| formula | symmetry | case | functional | remark | volume [Å³ per atom] | experiment |
|---|---|---|---|---|---|---|
| MoIn$_{2}$SbO$_{8}$ | Cmmm | - | SevenNet-0 (machine-learned potential) | not the ground state | 12.7 | - |
| In$_{4}$Sn | C2/m | - | HSE06 | - | 26.8 | - |
| RbNaS | P4/nmm | - | PET-OMAD-S+D3(BJ) (machine-learned potential) | - | 25.5 | volume 27.78 Å³/atom (diffraction) |
| C4 Ca3 Mn1 | C2/m, monoclinic | - | HSEsol | - | 15.6 | - |
| Cu$_{2}$InAlS$_{4}$ | I$\bar{4}$2m | - | PBEsol | - | 19.3 | - |
| CdHgC$_{4}$N$_{4}$S$_{4}$ | I$\bar{4}$ | - | r²SCAN | - | 20.5 | - |
| Nb$_{5}$VC$_{6}$ | P$\bar{3}$m1 | - | r2SCAN+rVV10 | - | 10.8 | - |
| B2AsP | P3m1 | 3 + 3 superlattice | PET-MAD-S 1.6 (machine-learned potential) | - | 12.7 | - |
| Ca$_{3}$SeC$_{3}$ | P$\bar{6}$m2 | uniaxial strain ε = -1.5% along [0001] | SevenNet-l3i5 (machine-learned potential) | - | 19.0 | - |
| TaGaAl$_{2}$ | I4/mmm | - | r2SCAN-L | - | 15.6 | - |
| BeCd$_{3}$Se$_{2}$Te$_{2}$ | Pmm2 | - | r²SCAN | - | 28.6 | - |
| indium nitride | F$\bar{4}$3m | at p = 2.5 GPa | vdW-DF3-opt2 | - | 15.6 | InN (P63mc) at ambient pressure: volume 15.39 Å³/atom (diffraction) |
| ReB2-type ruthenium diboride | - | - | PET-MAD-S 1.6 (machine-learned potential) | - | 8.9 | RuB2 (Pmmn): volume 8.97 Å³/atom (diffraction) |
| Zr4C3O | Cmmm | - | r2SCAN+rVV10 | - | 12.8 | - |
| ZrAl2Ga | P4/mmm | - | optB86b-vdW | - | 17.1 | - |
| HfRuIr$_{6}$ | P4/mmm | - | SCAN | - | 14.2 | - |